Calculated properties

At the r²SCAN level, gamma-Ni₂O₄Si (remark: in its own antiferromagnetic order) shows a net magnetic moment of 0.00 μB per atom.
According to r2SCAN0, chalcopyrite AgGaTe₂ has a calculated band gap of 2.14 eV. Experimentally, it has a band gap of 1.32 eV (chalcopyrite, 298 K, direct).
At the an optimally tuned hybrid with spin-orbit coupling level, Bi₂Br₉Cs₃ (P3̄m1) (lattice parameters and atomic positions from r2SCAN+rVV10) shows a calculated least direct gap of 3.32 eV. Measurements on it find a band gap of 2.5 eV.
According to vdW-DF2, CdI2-type Cl₂Ti (P3̄m1) (remark: it relaxed far from the starting structure; in its own antiferromagnetic order) has a net magnetic moment of 0.00 μB per atom.
According to r²SCAN, NaCrSi2O6 (C2/c) has a lattice constant b of 8.705 Å, a lattice constant c of 5.277 Å and a cell angle β of 107.70 degrees. In experiments on NaCrSi2O6 (C2/c), a = 9.572, b = 8.709, c = 5.268 Å (single crystal, single-crystal X-ray diffraction, on the paper's own axes).
At the r²SCAN level, KOs2O6 (Fd-3m) shows a lattice constant a of 10.088 Å. In experiments on KOs2O6 (Fd-3m), a = 10.099 Å (β-pyrochlore).
According to PBEsol, Reuss's bound at 300 K, on the crystal relaxed again in that, reedmergnerite (BNaO₈Si₃) has a bulk modulus of 60 GPa. As measured, it has a bulk modulus of 69.8 GPa (triclinic feldspar, B ordered in T1o, single crystal, 300 K, high-pressure single-crystal X-ray diffraction).
At the r2SCAN, harmonic level, hexagonal B₂Mg (remark: without LO-TO splitting) shows a highest zone-center phonon frequency of 709 cm⁻¹.
At the revPBE+D3 level, FLi (Fm3̄m) shows an electronic permittivity of 2.05. Experimentally, FLi (Fm-3m) has an electronic permittivity of 1.96.
At the revPBE+D3 level, cubanite (CuFe2S3) (Pnma) (remark: D3 may have made this false; it relaxed far from the starting structure; in its own antiferromagnetic order) shows a net magnetic moment of 0.00 μB per atom.
According to GGA-PBE, spinel CdCr₂Se₄ has a bulk modulus of 66 GPa. When it is measured, the bulk modulus is 81 GPa (powder, 300 K, synchrotron XRD in helium).
According to LAK, CeRhIn5 (P4/mmm) has a bulk modulus of 61 GPa. Measurements on it find a bulk modulus of 78.4 GPa (tetragonal HoCoGa5 type, powder, 295 K, high-pressure x-ray diffraction).